| compound | space group | functional | energy of formation [eV/atom] | observed |
|---|---|---|---|---|
| C40 vanadium disilicide | P6₄22 | PBE | -0.48 | formation enthalpy -112.4 kJ/mol (powder, high-temperature calorimetry) |
| A15 V3Ga | Pm-3n | vdW-DF-cx | -0.20 | - |
| hexagonal GeMn₃ | - | r2SCAN+rVV10 | -0.14 | - |
| Na2Zn3(SeO3)4 | C2/c | HSE06+D3 | -1.26 | - |
| 211 MAX phase chromium aluminum carbide | - | optB86b-vdW | -0.21 | - |
| calcium metatantalate | Pnma | BLYP | -3.19 | - |
| Nb2AlC MAX phase | P63/mmc | HSE06+D3 | -0.65 | - |
| C15 NbCr2 | Fd-3m | r2SCAN+rVV10 | 0.14 | formation enthalpy -0.0722 eV/atom (cubic, 298 K) |
| silver(I) tungstate | Pnn2 | vdW-DF-cx | -1.28 | Ag2WO4 (phase not stated): formation enthalpy -221.2 kcal/mol (298 K) |
| boron subphosphide | R-3m | HSE06 | -0.33 | formation enthalpy -129.7 kJ/mol (298 K, from white phosphorus; uncertainty up to 25 kcal/mol; assumed Debye temperature used, vapour equilibrium) |
| NaCl-type rubidium hydride | - | PBE | -0.16 | formation enthalpy -12 kcal/mol (rock-salt, 298 K) |
| alpha-calcium tetraborate | - | r2SCAN+rVV10 | -2.84 | formation enthalpy -3488 kJ/mol (298 K) |
| braunite Mn₇O₁₂Si | - | revTPSS | -1.85 | formation enthalpy -4260 kJ/mol (braunite, 298.15 K) |
| CsGeSe₄Sm | P2₁2₁2₁ | rVV10 | -1.15 | - |
| dinickel boride | I4/mcm | MACE-MPA-0 (a learned potential that was trained on PBE), at its own relaxed structure and not DFT's | -0.29 | formation enthalpy -63.8 kJ/mol (tetragonal, 298 K) |
| GeIn₂Na₂S₆ | Cc | BEEF-vdW | -0.79 | - |